We ran HSE06+D3 on Ga₂Te₂Se (space group Imm2) and found that its volume is 27.9 Å³/atom.
When Ba₃GeO₅ (space group I4/mcm) is calculated with DFT (r2SCAN), the volume is 17.3 Å³/atom.
When ScInS₂ (space group P6₃/mmc) is calculated with DFT (r2SCAN), the volume is 22.5 Å³/atom.
In experiments on NdCuSi (P63/mmc), the volume is 20.01 Å³/atom (diffraction). When NdCuSi (space group I41md) is calculated with DFT-PBEsol, the volume is 19.6 Å³/atom.
Experimentally, RbLaO2 (R-3m) has a volume of 19.82 Å³/atom (diffraction). When RbLaO2 (space group P63/mmc) is calculated with DFT (r2SCAN), the volume is 19.7 Å³/atom.
We ran r2SCAN+rVV10 on Al₂TeSe₂ (space group Cmc2₁) and found that its volume is 27.3 Å³/atom.
We ran r2SCAN+rVV10 on PbCu₂SiS₄ (space group P3₁21) and found that its volume is 19.7 Å³/atom.
As measured, SrCu5 (P6/mmm) has a volume of 16.21 Å³/atom (diffraction). We ran DFT (r2SCAN) on SrCu₅ (space group Cmcm) and found that its volume is 16.2 Å³/atom.
We ran r2SCAN+rVV10 on NaHf₃Pd₅ (space group P4/nmm) and found that its volume is 18.3 Å³/atom.
When Zn₂ScO₂N (space group R3m) is calculated with HSE06+D3, the volume is 11.4 Å³/atom.
Measurements on MgAl2O4 (Fd-3m) find a volume of 9.87 Å³/atom (diffraction). We ran DFT (r2SCAN) on MgAl₂O₄ spinel (space group Fd3̄m) and found that its volume is 9.4 Å³/atom.
We ran r2SCAN+rVV10 on GaTi₂VO₈ (space group Cmcm) and found that its volume is 10.2 Å³/atom.